Calculated properties

BaEuIrZn6 (space group P3m1) (on the lattice of BaCaIrZn6) was studied in DFT-r2SCAN, where its magnetic moment equals 0.79 μB/atom.
Within DFT-HSE06, Au8In2SnPbSb4 (space group Cmmm) is found to have a calculated bandgap of 0.00 eV.
Ca2MgPd4Ga3 (space group P-4m2, no. 115) was studied in PET-OMat-S (machine-learned potential), where its volume per atom equals 19.6 Å³ per atom.
Within rev-vdW-DF2, CoI3 (space group C2/m, no. 12) (+0.8% uniaxial strain along [010]) (remark: doubtful) is found to have a m_e* of 1.10 m₀.
Sc2Re2BC2 (space group P1, no. 1) was studied in r2SCAN+SOC, where its density of states N(E) averaged over approximately E_F ± 0.4 eV equals 0.376 states/eV per atom.
Cl (space group Cmce) (at 1.5 GPa) was studied in DFT-r2SCAN, where its calculated bandgap equals 2.97 eV.
Measurements on unstrained Au (Fm-3m) find a volume of 16.96 Å³/atom (diffraction). Within DFT (LDA), Au (space group Fm-3m, no. 225) (-0.75% biaxial strain in the (111) plane) is found to have a volume per atom of 16.5 Å³ per atom.
SrGaSiH (space group P3m1, no. 156) (-1.2% biaxial strain in the (10-10) plane) was studied in SOGGA, where its elastic strain energy equals 2.022 meV per atom and its direction-averaged in-plane stress σ_ip (positive for tension) equals -1.489 GPa.